Calculated properties

- SnZnS2 in R3m, -1.2% biaxial strain in the (0001) plane: rev-vdW-DF2 mean atomic volume 24.3 Å³/atom
- Mg6ZnO7 in C2/m, monoclinic: rigid-ion Morse (force field) mean atomic volume 9.5 Å³/atom
- TiW in Cmmm, orthorhombic, +2% biaxial strain in the (001) plane: GGA-PBEsol mean atomic volume 15.9 Å³/atom
- LiZn in P4/mmm, tetragonal: MACE-MPA-0 (machine-learned potential) mean atomic volume 14.7 Å³/atom; vs observed: LiZn (Fd-3m): volume = 15.14 Å³/atom (diffraction)
- ordered Cd0.375Zn0.625S in P3m1, trigonal: GGA-PBEsol mean atomic volume 21.2 Å³/atom
- TaPtS2Se2 in C2/m, monoclinic: rVV10 mean atomic volume 22.2 Å³/atom
- Si2HfMo2N5 in R3m, rhombohedral: PET-OMat-S (machine-learned potential) mean atomic volume 9.6 Å³/atom
- Zr5C2N3 in R-3m, rhombohedral, -1.5% biaxial strain in the (0001) plane: GGA-PBEsol mean atomic volume 12.0 Å³/atom
- CoPd in R-3m, at 6 GPa: SevenNet-0 (machine-learned potential) mean atomic volume 13.0 Å³/atom
- RbK5Cl6 in C2/m, monoclinic, +0.75% biaxial strain in the (100) plane: PBE+D3 mean atomic volume 34.0 Å³/atom
- ordered MgS0.5Se0.5 in P-4m2, tetragonal: r²SCAN mean atomic volume 24.4 Å³/atom
- In2GaAlP4 in R3m, rhombohedral: GGA-PBEsol mean atomic volume 22.8 Å³/atom
- cubic perovskite lead metastannate: optB88-vdW mean atomic volume 14.3 Å³/atom; vs observed: PbSnO3 (Fd-3m): volume = 15.39 Å³/atom (diffraction)
- PbSi3CGe3 in Pmm2, orthorhombic: GGA-PBEsol mean atomic volume 20.3 Å³/atom
- magnesium silicon nitride in P3m1, trigonal: PET-OMAD-S (machine-learned potential) mean atomic volume 10.9 Å³/atom
- Au2AgSi in P-6m2, hexagonal, at 0.5 GPa: PET-OMAD-S (machine-learned potential) mean atomic volume 18.5 Å³/atom
- 2H-tungsten diselenide, -1.2% biaxial strain in the (0001) plane: PET-OMat-S+D3(BJ) (machine-learned potential) mean atomic volume 19.7 Å³/atom; vs observed: unstrained WSe2 (P63/mmc): volume = 20.15 Å³/atom (diffraction)
- SnSSe in P-3m1, trigonal: PBE+D3(BJ) mean atomic volume 23.9 Å³/atom
- rock-salt lead telluride in Fm-3m, cubic: MS2 mean atomic volume 33.3 Å³/atom; vs observed: volume = 33.61 Å³/atom (298 K, diffraction)
- Mg2PtSi in P63/mmc, hexagonal: GGA-PBEsol mean atomic volume 16.7 Å³/atom; vs observed: volume = 16.73 Å³/atom (diffraction)
- SnSi3O8 in C2, at 6 GPa: DFT-LDA mean atomic volume 10.9 Å³/atom
- Sr2HfTiO6 in Amm2, orthorhombic: GGA-PBEsol mean atomic volume 13.0 Å³/atom
- ThIr2Si2 in P4/nmm: GGA-PBEsol mean atomic volume 17.0 Å³/atom
- ordered Mo0.75W0.25Si2 in Immm, orthorhombic, +1.5% biaxial strain in the (010) plane: CHGNet 0.3.0 (machine-learned potential) mean atomic volume 13.8 Å³/atom